DFT results

RhNiBaP₂ (#119) was studied in DFT-r2SCAN, where its frequency of the lowest Γ-point optical mode (negative values denote imaginary frequencies) equals 84.40 cm⁻¹.

Within mBEEF, Pd₂VCd (#123) (in the unit cell of MgVPd₂) is found to have a mean density of states in a window of roughly ±0.2 eV centred on EF of 0.768 states/eV per atom and a mean Fermi velocity ⟨vF⟩ of 3.815 10⁵ m/s.

ScZrN (P-6m2) was studied in DFT-HSE06, where its mean density of states in a window of roughly ±0.2 eV centred on EF equals 0.238 states/eV per atom, its Voigt–Reuss–Hill shear modulus equals 75.64 GPa, its Young's modulus (Voigt–Reuss–Hill average) equals 189.9 GPa, its c11 equals 307.4 GPa, its c12 equals 81.92 GPa and its c13 equals 42.01 GPa.

Within DFT-HSE06, B20 MnSi (#198) (remark: doubtful; without LO-TO splitting) is found to have a highest-frequency Γ mode without LO–TO splitting of 414 cm⁻¹. As measured, it has a highest zone-centre phonon of 452 cm⁻¹ (single crystal, 17 K, Raman scattering).

Zr₂CSi (#194) was studied in DFT-r2SCAN, where its V/N equals 16 Å³ per atom.

Ag₂HgI₄ (#121) was studied in DFT-PBEsol, where its frequency of the lowest Γ-point optical mode (negative values denote imaginary frequencies) equals 30.21 cm⁻¹.

Within DFT (LDA), IrAl₂ (#47) (in the unit cell of Al₂Cu) (remark: doubtful) is found to have a mean density of states in a window of roughly ±0.2 eV centred on EF of 0.348 states/eV per atom.

Hf2GaN (R3m) (at 2.5 GPa) was studied in DFT-r2SCAN, where its theoretical band-gap energy equals 0.0 eV.

ordered ZnS₀.₂₅Se₀.₇₅ (#8) ((001) biaxial strain, ε = -1.5%) was studied in DFT-r2SCAN, where its longest S–neighbour distance in the first coordination sphere equals 2.356 Å and its (001) out-of-plane strain equals 1.476 %.

Cd₄SSeTe₂ (#111) (shear strain of +2.25% between the [001] and [100] directions) was studied in DFT-HSE06, where its average nearest-neighbor distance equals 2.659 Å, its minimum first-shell coordination distance d_min of Se equals 2.686 Å and its longest Se–neighbour distance in the first coordination sphere equals 2.689 Å.

Within optPBE-vdW, Co₃FeMn₂Si₆ (#12) is found to have a mean density of states in a window of roughly ±0.4 eV centred on EF of 0.532 states/eV per atom and an excess enthalpy over a mechanical mixture of P4/mmm MnCoSi₂ and P4/mmm FeCoSi₂ of -3.452 meV per atom.

SrMg6In2 (P4/mmm) was studied in SCAN, where its ΔHf equals -0.2 eV per atom.

Within MACE-MPA-0+D3(BJ) (machine-learned potential), TaLa₂NaS₆ (#146) is found to have a V/N of 24 Å³ per atom.

Hf₂S (#194) (ε_[112̄0] = -1.2%, uniaxial) was studied in DFT-r2SCAN, where its strain energy Es equals 1.431 meV per atom and its uniaxial stress (+ tensile, − compressive) equals -1.994 GPa.

Bi₃Cd₂Mg₂Li₄Sb (#42) was studied in DFT-PBEsol, where its V/N equals 25 Å³ per atom.

Sr₂CoI₆ (#12) was studied in rVV10, where its K0 equals 23 GPa.

CsKLi2S2 (P4mm) was studied in DFT (LDA), where its V/N equals 22 Å³ per atom.

Within DFT-PBEsol, SnPdBaSi₂ (#107) is found to have a ρλ perpendicular to the c-axis of 13.31 10⁻¹⁶ Ω m², a ρ × λ parallel to the c axis of 24.77 10⁻¹⁶ Ω m², a Poisson's ratio (Hill) of 0.282, an aggregate compressional wave velocity VP of 4.596 km s⁻¹, a polycrystalline transverse sound velocity of 2.533 km s⁻¹ and a Debye temperature from elastic wave velocities of 301.0 K.

Y₂CBr₂ (#166) (shear strain of +1.2% between the [112̄0] and [0001] directions) was studied in rVV10, where its strain energy Es equals 0.115 meV per atom and its tangential stress equals 0.127 GPa.

CuFeSr₂O₆ (#148) was studied in MACE-MPA-0 (machine-learned potential) (remark: doubtful), where its K0 equals 119 GPa.

Within SCAN+rVV10, TeO2F2 (P4/mmm) is found to have a theoretical band-gap energy of 0.9 eV.

Within MACE-MPA-0 (machine-learned potential), SnIn₂Ni₂Sb (#115) is found to have a Voigt–Reuss–Hill shear modulus of 30.59 GPa, a Young's modulus (Voigt–Reuss–Hill average) of 80.21 GPa, a c11 of 108.7 GPa, a c12 of 63.50 GPa, a c13 of 43.55 GPa and a c33 of 118.5 GPa.

SrCuZn2Sn (Imm2) was studied in DFT-PBEsol, where its mean density of states in a window of roughly ±0.2 eV centred on EF equals 0.459 states/eV per atom, its Voigt–Reuss–Hill shear modulus equals 30.63 GPa, its Young's modulus (Voigt–Reuss–Hill average) equals 78.95 GPa, its Drude plasma energy ħω_p averaged over directions equals 5.653 eV, its direction-averaged ρλ equals 11.91 10⁻¹⁶ Ω m² and its Poisson's ratio (Hill) equals 0.289.

Within DFT-r2SCAN, NbAs (I41md) (+1% biaxial strain in the (110) plane) is found to have a V/N of 18 Å³ per atom. In experiments on unstrained NbAs (I41md), the volume is 17.39 Å³/atom (diffraction).